Simulation summary

## In3AuP4 [I-42m]
r2SCAN+SOC results
near-Fermi-level density of states (DOS, window half-width ≈ 0.2 eV): 0.511 states/eV per atom

## V4C2SSe [P-6m2]
DFT-HSE06 results
formation energy from the elements: -0.78 eV atom⁻¹

## TiNbRu4Rh2Al4 [C2/m]
vdW-DF-cx results
near-Fermi-level density of states (DOS, window half-width ≈ 0.4 eV): 0.310 states/eV per atom

## zinc-blende Si0.5Ge0.5 [F-43m], +2.4% [001]/[110] shear strain
GFN1-xTB (tight binding) results
remark: without LO-TO splitting
highest-frequency Γ mode without LO–TO splitting: 338 cm-1
expt.: Si0.5Ge0.5 (diamond-type random alloy, Fd-3m): highest zone-centre phonon 490 cm⁻¹ (film, 300 K, Raman scattering)

## Rb2CuF5 [P4/mmm]
r2SCAN+rVV10 results
remark: not the ground state
V/N: 17.8 Å³ per atom

## fcc Cu, +3.6% [001]/[110] shear strain
DFT-HSE06 results
computed bandgap: 0.00 eV
expt.: unstrained Cu (Fm-3m): band gap 0 eV (a metal, no gap)

## WRuCoNi [Pmmm]
MS-B86bl results
remark: doubtful: it includes the strain energy of another functional's geometry
formation energy from the elements: -0.04 eV atom⁻¹

## ordered Mg0.5Cd0.25Zn0.25Te [P-42m]
r2SCAN+D3(BJ)-ATM results
computed bandgap: 2.11 eV

## CaAg2S2 [I4/mmm]
DFT-PBEsol results
harmonic average of the effective mass of holes over crystal directions: 0.474 m_e

## TlPbGaBr6 [P3]
DFT-r2SCAN results
formation energy from the elements: -1.07 eV atom⁻¹

## LuPd2Sn [Fm-3m], +2.25% [001]/[110] shear strain
MACE-MPA-0 (machine-learned potential) results
lowest q = 0 optical phonon frequency ν_opt (minus sign if imaginary): 70.57 cm-1

## Zn2Sn2Sb3P [C2]
DFT-PBEsol results
V/N: 28.6 Å³ per atom

## TiMo3CN3 [P3m1]
DFT-PBEsol results
elastic tensor component C44: 255.8 GPa
Poisson's ratio from the Hill-averaged bulk and shear moduli: 0.216
polycrystalline P-wave velocity: 9.107 km/s
isotropic aggregate V_S: 5.483 km/s
Debye temperature (elastic): 843.2 K

## KBa2ReO6 [Fm-3m]
DFT-PBEsol results
computed smallest direct gap: 1.910 eV

## 2H delafossite YCuO2, +1.6% (10-10) biaxial strain
DFT-PBEsol results
remark: without LO-TO splitting
highest-frequency Γ mode without LO–TO splitting: 701 cm-1

## KNaCdTe2 [I-4m2]
DFT-PBEsol results
remark: doubtful
one-third of the trace of the high-frequency dielectric tensor: 6.562
direction-averaged n(0): 2.562

## Sb3Ga2N4As [R3m], on the lattice of In3Ga2N4As
DFT-PBEsol results
lowest q = 0 optical phonon frequency ν_opt (minus sign if imaginary): -78.93 cm-1

## dhcp Pd
MACE-MPA-0 (machine-learned potential) results
lowest q = 0 optical phonon frequency ν_opt (minus sign if imaginary): 55.94 cm-1

## MgYPt2 [Fm-3m]
DFT-r2SCAN results
formation energy from the elements: -1.08 eV atom⁻¹

## Cd4MgZnSe5Te [Cm]
DFT-PBEsol results
remark: without LO-TO splitting
highest-frequency Γ mode without LO–TO splitting: 290 cm-1

## TaZnAl2 [P4/mmm]
DFT-PBEsol results
remark: without LO-TO splitting
highest-frequency Γ mode without LO–TO splitting: 341 cm-1

## tetragonal PbTiO3 [P4mm]
DFT-r2SCAN results
remark: doubtful: two programs disagree under PBEsol
c-axis lattice parameter: 4.486 Å
shortest center-to-vertex distance in the O coordination polyhedron: 1.741 Å
expt.: a = 3.902, c = 4.143 Å (tetragonal perovskite)

## ordered TiGa0.5Al1.5 [Cmmm]
DFT-PBEsol results
formation energy from the elements: -0.46 eV atom⁻¹

## Cs6OTe2 [P-3m1]
DFT-PBEsol results
remark: doubtful
harmonic average of the effective mass of holes over crystal directions: 1.090 m_e